Q: What does PBE give for GeSiO4 [P1] (C2 order with 25% unlike pairs)?
A: The average volume per atom is 16 Å^3/atom.

Task: estimate the PET-OMAD-S (machine-learned potential) result for HfZrTiN3 [Imm2, orthorhombic].
Answer: average volume per atom 11 Å^3/atom

Task: estimate the r2SCAN+SOC result for ThPb3 [Pm-3m, cubic].
Answer: average volume per atom 29 Å^3/atom
In experiments on ThPb3 (Pm-3m), the volume is 28.68 Å³/atom (diffraction).

Task: estimate the r2SCAN result for CoRu3Ni2Si3 [I-4m2, tetragonal].
Answer: average volume per atom 14 Å^3/atom